Computed values

According to DFT-LDA, MgSc2Pd3 [P4/mmm] has an average DOS within approximately ±0.4 eV of the Fermi level of 0.533 states/eV per atom.

At the GW (G₀W₀@r2SCAN) level, ordered Si<sub>0.5</sub>Ge<sub>0.1</sub>Sn<sub>0.4</sub> [I-4m2] shows a calculated widest band gap in the vicinity of the Fermi level of 0.707 eV and a calculated ε(lowest unoccupied) − ε(highest occupied) of 0.707 eV.

At the optB88-vdW level, RuAlGa [Fdd2] (remark: doubtful: it includes the strain energy of another functional's geometry) shows a ΔE<sub>mix</sub> vs. Fddd RuAl<sub>2</sub> and Fddd RuGa<sub>2</sub> of -15.81 meV/atom.

According to hybrid DFT (HSE06), the (110) Sr<sub>3</sub>Pd<sub>2</sub>As<sub>3</sub> surface [Cmcm] (thickness t = 8.1 Å) (remark: doubtful: the gap is so narrow that the bands may be crossed or inverted) has a calculated smallest direct gap of 0.098 eV.

According to hybrid DFT (HSE06), the (010) surface of MgCd2S3 [Cmc21] (7.1 Å film) has a calculated smallest direct gap of 3.143 eV.

At the MACE-MPA-0 (machine-learned potential) level, the (110) ZnTiO<sub>3</sub> surface [Cmc2<sub>1</sub>] (thickness t = 11.8 Å) shows a specific surface energy of 0.8 J/m^2.

According to MACE-MPA-0 (machine-learned potential), W substituting for Ru in Ru2Al3 [I4/mmm] (1 in 10) has a substitution energy of 2.1 eV.

At the DFT (r2SCAN) level, SrYGa<sub>4</sub> [I-4m2] shows a cell parameter a of 4.265 Å and a length of lattice vector c of 15.02 Å.

According to hybrid DFT (HSE06), Cu8Te3SeS4 [P1] has a calculated E<sub>g</sub> of 0.0 eV.

According to BEEF-vdW, tin replacing vanadium in Ti<sub>2</sub>V<sub>2</sub>C<sub>3</sub>N [R-3m] (substituted fraction x = 1/8) has an average DOS within approximately ±0.4 eV of the Fermi level of 0.454 states/eV per atom.

At the N12 level, the (110) YRhSb surface [F-43m] (thickness t = 6.9 Å) shows a specific surface energy of 1.1 J/m^2.

According to DFT (r2SCAN), Sc<sub>4</sub>ZrNi<sub>5</sub> [P4/mmm] has a volume of 16 Å³ per atom.

At the rVV10 level, HfZrNb2Se6Te2 [Pm] shows a volume of 25 Å³ per atom.

At the DFT (r2SCAN) level, PtPd2Ni5Si4 [Pm] shows an average DOS within approximately ±0.4 eV of the Fermi level of 0.251 states/eV per atom.

According to rev-vdW-DF2, In<sub>6</sub>AlGaSe<sub>6</sub>S<sub>2</sub> [P1] has a hole effective mass (harmonic mean over directions) of 0.164 m₀ and a ΔE<sub>mix</sub> vs. Cm In<sub>3</sub>GaSe<sub>3</sub>S and Cm In<sub>3</sub>AlSe<sub>3</sub>S of -0.299 meV/atom.

According to DFT (r2SCAN), a neutral vacant tin site (site 2 of 2) in MgZnSn<sub>3</sub>O<sub>8</sub> [Cm] (supercell of 26 atoms) has a net spin magnetisation per cell of 4 μB and a highest spin moment of any atom of 0.821 μB.

According to DFT (r2SCAN), a neutral vacant silver site (next to 2 Ag, 5 Al and 5 Zn) in Ag<sub>3</sub>Zn<sub>4</sub>Al<sub>4</sub> [P-1] (33 atoms per supercell, pure elements as reference) has an E<sub>f</sub> of 0.5 eV.

At the MS1 level, the (110) VWMoRu surface [F-43m] (thickness t = 4.3 Å) (remark: doubtful: it includes the strain energy of another functional's geometry) shows a specific surface energy of 2.8 J/m^2.

According to DFT (PBEsol), SrGa<sub>4</sub>O<sub>7</sub> [C2/c] has an enthalpy of formation of -2.1 eV/atom.

According to DFT (r2SCAN), a neutral hafnium-on-indium antisite in Hf<sub>4</sub>ZnInN<sub>2</sub> [P-6m2] (32 atoms per supercell, pure elements as reference) has an E<sub>f</sub> of 0.9 eV.

At the PET-OMat-S (machine-learned potential) level, Na substituting for Ru in Ru2B3 [P63/mmc] (1 in 16) shows a substitution energy of 5.1 eV.

At the GAM level, In<sub>3</sub>Al<sub>5</sub>P<sub>6</sub>As<sub>2</sub> [Pm] shows a calculated widest band gap in the vicinity of the Fermi level of 1.772 eV and a calculated ε(lowest unoccupied) − ε(highest occupied) of 1.772 eV.

At the DFT (PBEsol) level, a neutral vacant tin site in Nb<sub>2</sub>Sn [I4/mmm] (27-site supercell, μ_Nb at the Nb-rich limit) shows an E<sub>f</sub> of 3.2 eV.

According to DFT (r2SCAN), the (001) VGa<sub>2</sub>Al<sub>8</sub> surface [P-1] (thickness t = 6.9 Å) has an average DOS within approximately ±0.2 eV of the Fermi level of 0.477 states/eV per atom.

According to vdW-DF-C09, a film with its surfaces parallel to the (0001) planes of Ta<sub>5</sub>Mo<sub>2</sub> (film thickness ~13 Å, {111}-oriented with respect to the parent cubic axes, Nb in place of the outermost Ta) has a calculated E<sub>g</sub> of 0.0 eV.

At the SCAN+rVV10 level, bismuth replacing tellurium (site 3 of 8) in W<sub>2</sub>MoVTe<sub>8</sub> [P3m1] (substituted fraction x = 1/24) (remark: doubtful: it includes the strain energy of another functional's geometry) shows a substitution energy of 1.3 eV.

At the hybrid DFT (HSE06) level, the (010) Ti<sub>5</sub>TaN<sub>6</sub> surface [C2/m] (thickness t = 4.5 Å) (remark: doubtful: it includes the strain energy of another functional's geometry) shows a specific surface energy of 2.8 J/m^2.

According to hybrid DFT (HSE06), the (10-10) Co surface [P6/mmm] (thickness t = 11.2 Å) has a calculated E<sub>g</sub> of 0.0 eV. In the lab, bulk Co (P63/mmc) shows a band gap of 0 eV (a metal, no gap).

At the HSE06+D3(BJ) level, Sc substituting for Ti (site 2 of 2) in Hf2Ti2SSe7 [P3m1] (25% Sc) (remark: doubtful: the average over energy may be far from the value at the Fermi level itself, and can even change the other way) shows an average DOS within approximately ±0.4 eV of the Fermi level of 0.114 states/eV per atom.

According to MS2, the (001) YScN<sub>2</sub> surface [I4<sub>1</sub>/amd] (thickness t = 13.9 Å) (remark: doubtful: it includes the strain energy of another functional's geometry) has a specific surface energy of 1.2 J/m^2.

At the r2SCAN+D3(BJ)-ATM level, CdS [R3m] shows a volume of 25 Å³ per atom. As measured, CdS (F-43m) has a volume of 24.81 Å³/atom (diffraction).

At the DFT (r2SCAN) level, a neutral vacant germanium site in LaIrGe [P6<sub>3</sub>/mmc] (supercell of 24 atoms) shows an average outward displacement of the defect's nearest neighbors of 0.133 Å and a largest displacement magnitude among host-lattice atoms of 0.133 Å.